DFT results

At the r²SCAN level, TiSiC2 (R3m) (+2% biaxial strain in the (0001) plane) shows a lowest ω_opt(Γ) (< 0 if imaginary) of 189.7 cm-1, a ⟨ε∞⟩ of 11.47 and a directionally averaged long-wavelength refractive index of 3.387.
According to PBE+D4, Cd2PCl (P3m1) has a lowest ω_opt(Γ) (< 0 if imaginary) of 30.04 cm-1.
According to WC, Cu3Sn4O12 (Im-3) has a calculated band-gap energy of 0.00 eV.
According to PET-OMat-S (machine-learned potential), a sheet of SnS2 has a lowest ω_opt(Γ) (< 0 if imaginary) of 187.4 cm-1.
At the GGA-PBEsol level, MnNbAs2 (manganese niobium arsenide) (P-3m1) shows a lattice parameter a of 3.413 angstrom, a c lattice constant of 6.267 angstrom, a density ρ of 7.820 g/cm^3, an average nearest-neighbor distance ⟨dNN⟩ of 2.472 angstrom, a min. Mn–1NN distance of 2.424 angstrom and a longest Mn–X distance (X = first-shell neighbor) of 2.424 angstrom.
At the LDA level, rock-salt lead selenide (Fm-3m) shows a B0 of 60 GPa. As measured, it has a bulk modulus of 50 GPa.
According to GGA-PBE, cesium lithium molybdate (I-4) (remark: without LO-TO splitting) has a highest Γ-point phonon frequency of 903 cm-1. In experiments on CsLiMoO4 (F-43m), the highest zone-centre phonon is 925 cm⁻¹ (single crystal, stimulated Raman scattering).
At the LDA level, GaAl2As3 (gallium aluminum arsenide) (Imm2) shows an orientationally averaged effective hole mass (harmonic average) of 0.186 mₑ.